When NbBiCa2O6 (space group No. 12) is calculated with DFT-HSE06, the heat of formation is -2.53 eV/atom.
We ran DFT-r2SCAN on Hg5Cu3 (space group P4/mmm) and found that its electronic DOS in a window of about ±0.2 eV centered on the Fermi energy is 0.314 states/eV per atom.
We ran DFT-r2SCAN on Sc6O (space group No. 162) (-3.6% biaxial strain in the (0001) plane) and found that its V/N is 20.0 Å3/atom.
When Ru5MoSi4 (space group No. 123) is calculated with MACE-MPA-0 (machine-learned potential), the V/N is 13.1 Å3/atom.
When TeOI2 (space group No. 59) is calculated with DFT (LDA), the m_e* is 0.35 mₑ.
We ran WC on Ca2LiGa3Al4 (space group P-4m2) and found that its heat of formation is -0.31 eV/atom.
When rhombohedral Cr2Se3 is calculated with DFT-PBEsol, the net magnetization is 1.20 μ_B/atom.
When Mn2GeBr6 (space group No. 163) is calculated with PBEsol+SOC, the largest single-site spin moment (m_max) is 4.398 μ_B and the maximum on-site orbital magnetic moment (absolute value) is 0.012 μ_B.
In the lab, ZrGeO4 (I41/a) shows a volume of 10.41 Å³/atom (diffraction). We ran optB86b-vdW on ZrGeO4 (space group No. 166) and found that its V/N is 10.2 Å3/atom.
When YBaSe2F (space group No. 123) is calculated with DFT-r2SCAN, the V/N is 27.2 Å3/atom.
We ran DFT-HSE06 on Al6AgPtRu2 (space group No. 38) and found that its heat of formation is -0.72 eV/atom.
We ran DFT-PBEsol on Sb2O3 (space group No. 114) (remark: doubtful) and found that its hole conductivity effective mass (directional harmonic mean) is 1.644 mₑ.
When Cu2HgSiS2Te2 (space group Fmm2) is calculated with DFT-r2SCAN, the computed energy band gap is 0.19 eV.
When Ga5PtZr3 (space group No. 189) is calculated with DFT-r2SCAN, the V/N is 17.4 Å3/atom.
We ran DFT-HSE06 on ordered In0.5Ga0.5Te0.75S0.25 (space group No. 8) (remark: doubtful: it includes the strain energy of another functional's geometry) and found that its total energy with respect to the Fmm2-ordered phase is 1.303 meV atom⁻¹.
When Sr2CoPO6 (space group Fm-3m) is calculated with DFT-PBEsol, the unit cell dimension a is 7.478 angstrom, the density ρ is 5.737 g/cm3 and the average distance from each atom to its closest neighbor is 1.939 angstrom.
We ran DFT-r2SCAN on Zr5WZn2 (space group I4/mmm) (-2% biaxial strain in the (110) plane) and found that its electronic DOS in a window of about ±0.2 eV centered on the Fermi energy is 1.052 states/eV per atom, its total energy per atom referenced to zero strain is 0.782 meV atom⁻¹ and its direction-averaged in-plane stress σ_ip (positive for tension) is -0.614 GPa.
When ordered In0.75Ga0.25As0.25Sb0.75 (space group No. 6) is calculated with DFT-HSE06, the computed E_g^dir is 0.170 eV.
When ordered Sc0.4Al0.4Ga0.2N (space group No. 166) is calculated with DFT-r2SCAN, the m_e* is 0.50 mₑ.
When PdRuY (space group No. 74) is calculated with PET-OMat-S (machine-learned potential), the lowest q = 0 optical phonon frequency ν_opt (minus sign if imaginary) is 49.19 cm^-1.
We ran mBEEF on Ni2Co2Fe3Mn3 (space group No. 99) and found that its net magnetization is 2.22 μ_B/atom.
We ran DFT-PBEsol on Cu2HgSnSSe3 (space group Cm) and found that its V/N is 23.3 Å3/atom.
When Nb2Ti (space group No. 63) is calculated with DFT-PBEsol, the V/N is 17.1 Å3/atom.
When Co4Fe3Si (space group No. 139) is calculated with DFT-PBEsol, the heat of formation is -0.20 eV/atom.